Calculated properties

| Crystal | Space group | Case | Theory | Remark | Result | measured |
|---|---|---|---|---|---|---|
| (11-20)-oriented InGaAsP surface | P3m1 | slab thickness = 8.3 Å | LDA | - | ionization potential 5.48 eV | - |
| (100)-oriented tetragonal YOF surface | P4/nmm | slab thickness = 3.8 Å | PBEsol | - | surface energy 0.89 J/m² | - |
| ZrSiC2 | P6_3mc | - | PBEsol | - | volume 13.1 Å³ per atom | - |
| scrutinyite-type SnO2 | - | - | PBE | - | computed smallest direct gap 0.963 eV | SnO2 (Pbcn): band gap = 3.74 eV (film, optical transmission) |
| BiSbSe3 | R3m | 2D sheet, number of layers: 1 | PBE+D3 | doubtful | ionization potential 5.66 eV | - |
| Ti3PtSi4 | Pm | - | PBEsol | - | lattice constant a 4.922 Å; lattice constant b 3.716 Å; lattice constant c 6.332 Å | - |
| (001)-oriented B1 LuN surface | - | slab thickness = 11.9 Å | rev-vdW-DF2 | doubtful: it includes the strain energy of another functional's geometry | surface energy 1.46 J/m² | - |
| ZnSiO3 | Imm2 | N substituting for O (site 4 of 4), 5.56% N-doped | PBEsol0 | doubtful | computed widest gap near the Fermi level 3.078 eV | - |
| Cs2Te | Pnma | - | PBEsol | - | energy of formation -1.04 eV per atom | formation enthalpy = -363 kJ/mol (at 298.15 K, by solution calorimetry) |
| (001)-oriented B20 NiSi surface | - | slab thickness = 4.5 Å | r2SCAN | - | work function 4.81 eV | NiSi (Pnma): work function = 4.82 eV |
| hexagonal ZnSe | - | - | PBEsol+D3(BJ) | doubtful: it includes the strain energy of another functional's geometry | energy of formation -0.59 eV per atom | ZnSe (zincblende, F-43m): formation enthalpy = -0.8457 eV/atom (300 K) |
| Lu | P63/mmc | (0001) surface, 16.4 Å film | PBE | - | density of states within about 0.2 eV of the Fermi level 2.174 states/eV per atom | - |
| Al5P3As2 | Imm2 | - | RPBE | - | computed band gap 1.39 eV | - |
| MoWO6 | P4mm | N substituting for O (next to 1 W), 1 in 24 | PBE | - | lattice constant a 5.329 Å; lattice constant c 4.080 Å; mean distance from the doped site to its nearest neighbour 1.796 Å; change in volume per atom -0.081 % | - |
| Ge2BiSbTe5 | Cm | (010) surface, 12.3 Å film | PET-OMat-S (machine-learned potential) | - | surface energy 0.06 J/m² | - |
| Pt2Se3Te | - | neutral vacancy on the Te sublattice in a sheet, supercell of 24 atoms | PBE | - | height between the outermost atoms 8.579 Å; mean outward shift of the defect site's first shell of neighbours -0.076 Å; largest shift of a host atom 0.268 Å | - |